According to r2SCAN+rVV10, Sr2Zn2Bi3 in C2/m, no. 12 has a volume of 30.3 Å³ per atom.

At the r²SCAN level, AgCuF3 in C2/m, no. 12 shows a volume of 12.8 Å³ per atom.

According to r²SCAN, Mn2Co2Pd2GaAl in P-4m2, no. 115 has a volume of 13.2 Å³ per atom.

According to r2SCAN+rVV10, Na3PuBr7 in Cm has a volume of 31.8 Å³ per atom.

According to r²SCAN, pyrochlore sodium antimonate has a volume of 13.5 Å³ per atom. As measured, it has a volume of 13.27 Å³/atom (diffraction).

According to r²SCAN, CsCeF5 in P21/c, no. 14 has a volume of 17.3 Å³ per atom. In the lab, it shows a volume of 17.29 Å³/atom (295 K, diffraction).

At the r2SCAN+rVV10 level, ScGa2Cl5 in C2/c, no. 15 shows a volume of 24.8 Å³ per atom.

According to r²SCAN, HfFeRhGa in F-43m, no. 216 has a volume of 14.5 Å³ per atom.